Calculated properties

| Formula | Symmetry | Case | Method | Remark | Result | measured |
|---|---|---|---|---|---|---|
| Co3PtGeSi3 | R3 | - | PET-OMat-S (machine-learned potential) | - | Voigt–Reuss–Hill shear modulus 66.92 GPa; aggregate Young's modulus Y (VRH) 179.7 GPa; stiffness matrix element C11 281.5 GPa; stiffness matrix element C12 146.7 GPa; stiffness matrix element C13 136.4 GPa; stiffness matrix element C33 314.4 GPa | - |
| AgAu2In3 | R3m, rhombohedral | - | HSE06 | doubtful: it includes the strain energy of another functional's geometry | ΔEf -0.20 eV/atom | - |
| AgCu3In | Cm, monoclinic | - | HSE06 | - | volume per atom 15.0 Å3/atom | - |
| BaSrCdSb2 | Cmc21 | - | rev-vdW-DF2 | - | calculated bandgap 0.50 eV | - |
| YAuSn | P63mc | - | r2SCAN | - | density ρ 9.511 g/cm3; average distance from each atom to its closest neighbor 2.865 Å; lattice parameter along the a axis 4.669 Å; unit cell dimension c 7.482 Å; ⟨dNN⟩ (Sn site, 3-fold coordination) 2.806 Å | a = 4.636, c = 7.373 Å (diffraction) |
| Mg3CdTe4 | P-43m | -0.5% uniaxial strain along [111] | r2SCAN | - | lattice parameter along the a axis 6.479 Å; density ρ 4.247 g/cm3; average distance from each atom to its closest neighbor 2.797 Å; distance from magnesium to the closest atom in its first coordination shell 2.791 Å; first-shell Mg bond distance (max.) 2.795 Å; average Poisson strain 0.141 % | - |
| InAl2P2Sb | I-4m2 | at 4 GPa | PBEsol | - | calculated bandgap 0.81 eV | - |
| SSe2Sr3 | P-3m1, trigonal | - | PET-MAD-S 1.6 (machine-learned potential) | - | ΔEf -2.43 eV/atom | - |
| ordered PdSi0.75Ge0.25 | Pm, monoclinic | - | r2SCAN | - | ⟨dNN⟩ (Pd site, 10-fold coordination) 2.684 Å | - |
| Ru2PtNi | Pmm2 | - | MACE-MPA-0 (machine-learned potential) | - | lowest q = 0 optical phonon frequency ν_opt (minus sign if imaginary) 98.26 cm⁻¹ | - |
| AgIr10Ni | I4/mmm, tetragonal | - | PET-OMat-S (machine-learned potential) | - | Voigt–Reuss–Hill shear modulus 151.4 GPa; aggregate Young's modulus Y (VRH) 384.1 GPa; highest Gamma-point phonon wavenumber of the calculated cell 209.5 cm⁻¹; enthalpy of mixing ΔH_mix from the P4/mmm end members Ir5Ni and Ir5Ag 35.30 meV/atom; isotropic Poisson ratio (VRH) 0.268; isotropic aggregate VP 4.896 km/s | - |
| La2MgNZn | P4/mmm, tetragonal | at 4.5 GPa | HSE06 | - | calculated bandgap 0.00 eV | - |